First-principles data

cubic intermetallic Li₂ZnSn (#216) | PBE | V/N: 17.3 Å^3/atom; vs expt.: Li2ZnSn (Fm-3m): volume = 18.38 Å³/atom (diffraction)
rhombohedral Th₉Fe₂As₈ (thorium iron arsenide) (#166) | PBE | site magnetic moment (max.): 1.17 μB | μ_0M_s: 0.04 T | absolute value of the spin polarization at E_F: 7 % | E(lowest non-FM order) − E(FM): 2 meV per magnetic atom